DFT results

Cs2NaVF6 (#166), neutral F vacancy (site 1 of 2), 40-atom cell, from the pure elements; DFT (r2SCAN) (remark: doubtful: the run may have ended in a false, metastable or unconverged electronic or spin state); defect formation energy 4.74 eV
GeSc2Te4 (#119), (100) face, 8.7 Å film; hybrid DFT (HSE06); calculated min. direct gap 0.975 eV
Ti2NbCo (#123), (110) face, 8.5 Å film; DFT (PBEsol); DOS within ~0.2 eV of E_F 1.048 states/eV per atom
USbTe (P4/nmm); DFT (r2SCAN); DOS within ~0.4 eV of E_F 0.891 states/eV per atom; DOS spin polarization near E_F 76.60 %; largest local spin magnetic moment μ_spin 2.569 μ_B; vs experiment: ordered moment = 1.93 μB (tetragonal P4/nmm, single crystal, for U, magnetization)